Calculations on MnScInSe3 (P21/m) with r2SCAN+rVV10 yield a mean atomic volume of 25.4 Å^3/atom. Calculations on ZrTiI6 (C2/m) with r2SCAN+U+rVV10 yield a mean atomic volume of 38.2 Å^3/atom. Calculations on MgNb3Ru4 (I4/mmm) with DFT (r2SCAN) yield a mean atomic volume of 15.4 Å^3/atom. Calculations on Fr3BAsP (Cc) with r2SCAN+rVV10 yield a mean atomic volume of 39.1 Å^3/atom. Calculations on Rb2Tl2ZnF6 (C2/m) with DFT (r2SCAN) yield a mean atomic volume of 20.9 Å^3/atom. With DFT (r2SCAN), we obtain for monazite lanthanum phosphate a mean atomic volume of 12.9 Å^3/atom. When it is measured, the volume is 12.79 Å³/atom (diffraction). Calculations on Ti4TaIn (C2/m) with DFT (r2SCAN) yield a mean atomic volume of 17.9 Å^3/atom. With DFT (r2SCAN), we obtain for Ca3YRh8 (R3m) a mean atomic volume of 17.6 Å^3/atom. Calculations on La3Ni2Ag4 (C2/m) with DFT (r2SCAN) yield a mean atomic volume of 22.8 Å^3/atom. Calculations on Nb2Pd3 (I4/mmm) with DFT (r2SCAN) yield a mean atomic volume of 15.9 Å^3/atom. With r2SCAN+U+rVV10, we obtain for CrVO2Cl2 (Pmm2) a mean atomic volume of 16.1 Å^3/atom. Calculations on U3Ni3Sn4 (I-43d) with DFT (r2SCAN) yield a mean atomic volume of 21.0 Å^3/atom. As measured, it has a volume of 20.44 Å³/atom (diffraction). Calculations on Ca2Rh4SbAs3 (P-4m2) with DFT (r2SCAN) yield a mean atomic volume of 18.6 Å^3/atom. Calculations on RbTlCl3 (R-3) with r2SCAN+rVV10 yield a mean atomic volume of 32.1 Å^3/atom. With r2SCAN+rVV10, we obtain for C8H12Br4CuN6 (P21/c) a mean atomic volume of 11.5 Å^3/atom. Calculations on Ca2Pt3GeSi4 (P-4m2) with DFT (r2SCAN) yield a mean atomic volume of 17.7 Å^3/atom. Calculations on YbP5 (P21/m) with DFT (r2SCAN) yield a mean atomic volume of 20.1 Å^3/atom. Calculations on Rb3U3TiS8 (R-3m) with r2SCAN+rVV10 yield a mean atomic volume of 28.3 Å^3/atom. With r2SCAN+rVV10, we obtain for C13H11Br2NO3S2 (P-1) a mean atomic volume of 11.8 Å^3/atom. Calculations on Y8SiSe3S3 (R-3m) with DFT (r2SCAN) yield a mean atomic volume of 24.1 Å^3/atom. With DFT (r2SCAN), we obtain for K3Nd2HoO6 (C2/m) a mean atomic volume of 17.1 Å^3/atom. With DFT (r2SCAN), we obtain for InSn4S5 (I4/m) a mean atomic volume of 24.2 Å^3/atom. Calculations on PtVS4 (P1) with r2SCAN+rVV10 yield a mean atomic volume of 19.1 Å^3/atom. Calculations on ZrTiCo2 (P4/mmm) with DFT (r2SCAN) yield a mean atomic volume of 14.9 Å^3/atom. With r2SCAN+U, we obtain for SrCaV(PO4)2 (P-1) a mean atomic volume of 12.7 Å^3/atom. Calculations on Sr2Ag4Zn3Ga (P-4m2) with DFT (r2SCAN) yield a mean atomic volume of 21.8 Å^3/atom. With DFT (r2SCAN), we obtain for NaEuB12 (Fm-3m) a mean atomic volume of 10.2 Å^3/atom. With DFT (r2SCAN), we obtain for Mg4InBi (P4/mmm) a mean atomic volume of 26.8 Å^3/atom. Calculations on KSbClF3 (Pbca) with DFT (r2SCAN) yield a mean atomic volume of 19.8 Å^3/atom. With r2SCAN+rVV10, we obtain for Tl4CrPu3S8 (R-3m) a mean atomic volume of 25.2 Å^3/atom. With DFT (r2SCAN), we obtain for Ti8AuSn2 (C2/m) a mean atomic volume of 17.9 Å^3/atom. With DFT (r2SCAN), we obtain for YVFe11 (Imm2) a mean atomic volume of 13.3 Å^3/atom.